1. chalcopyrite SnZnP2, In substitutional on Sn (InSn), 1 out of 8: DFT (PBEsol) theoretical widest gap near the Fermi level 0.780 eV, theoretical gap between filled and empty levels 0.000 eV; vs experimental value: undoped SnZnP2 (I-42d): band gap = 1.66 eV
2. TiO2 (I4/mmm), In substituting for Ti, 25% In: DFT (r2SCAN) theoretical widest gap near the Fermi level 2.633 eV, theoretical gap between filled and empty levels 0.000 eV; vs experimental value: TiO2 (TiO2(B)): band gap = 3.0 eV (n-type)
3. Zn2SeTe (P3m1), Cd substituting for Zn (next to 3 Se and 1 Te), 1 in 18: HSE06@PBE theoretical widest gap near the Fermi level 1.500 eV, theoretical gap between filled and empty levels 1.500 eV; vs experimental value: undoped ZnSe0.5Te0.5 (alloy, F-43m): band gap = 2.12 eV
4. SiO2 (P6322), neutral missing O atom (VO) (site 2 of 2), 36-atom simulation cell: DFT (PBEsol) theoretical widest gap near the Fermi level 5.381 eV, theoretical gap between filled and empty levels 5.381 eV; vs experimental value: undoped SiO2 (hexagonal, P3121): band gap = 8.9 eV (direct)
5. rubidium potassium niobium oxide (RbKNb2O6) (Amm2): PBE0@PBE theoretical widest gap near the Fermi level 4.128 eV, theoretical gap between filled and empty levels 4.128 eV
6. Mg2ZnO3 (P3m1): revPBE theoretical widest gap near the Fermi level 2.158 eV, theoretical gap between filled and empty levels 2.158 eV
7. sodium bismuth oxide (Na3BiO4) (Cmmm), at a (001) biaxial strain of -0.8%, indices referred to the ordered structure's axes: HSE06@PBE (remark: doubtful) theoretical widest gap near the Fermi level 2.331 eV; vs experimental value: unstrained Na3BiO4 (monoclinic, P2/c): band gap = 2.61 eV (powder)
8. indium aluminum arsenide (InAl2As3) (C222), Ge substitutional on As (GeAs) (next to 3 Al and 1 In), 1 out of 12: WC theoretical widest gap near the Fermi level 0.697 eV, theoretical gap between filled and empty levels 0.000 eV
9. LiH (Fm-3m): PW91 theoretical widest gap near the Fermi level 3.066 eV, theoretical gap between filled and empty levels 3.066 eV
10. ordered Hf0.75Zr0.25O2 (I-42m), neutral antisite Zr on the Hf sublattice (ZrHf) (site 1 of 2), 24-atom simulation cell: HSE06@PBE theoretical widest gap near the Fermi level 6.326 eV, theoretical gap between filled and empty levels 6.326 eV
11. barium strontium titanium oxide (BaSr2Ti3O9) (P-3m1): DFT (r2SCAN) theoretical widest gap near the Fermi level 2.284 eV, theoretical gap between filled and empty levels 2.284 eV
12. sodium tin tungsten oxide (Na2SnWO6) (R-3): HSE06@PBE theoretical widest gap near the Fermi level 4.665 eV, theoretical gap between filled and empty levels 4.665 eV
13. indium gallium aluminum antimonide (In2GaAl3Sb6) (Cm), Te substitutional on Sb (TeSb) (site 3 of 6), 8.33% Te-doped: DFT (LDA) theoretical widest gap near the Fermi level 0.383 eV, theoretical gap between filled and empty levels 0.000 eV
14. Hf2ZrS3Se3 (P3m1): PBE0@PBE theoretical widest gap near the Fermi level 2.163 eV, theoretical gap between filled and empty levels 2.163 eV
15. TiSi4C5 (R3m): DFT (LDA) theoretical widest gap near the Fermi level 0.981 eV, theoretical gap between filled and empty levels 0.981 eV
16. GaNO4 (I-4), Ge substitutional on Ga (GeGa), 1 out of 4: HSE06@PBE (remark: doubtful) theoretical widest gap near the Fermi level 2.900 eV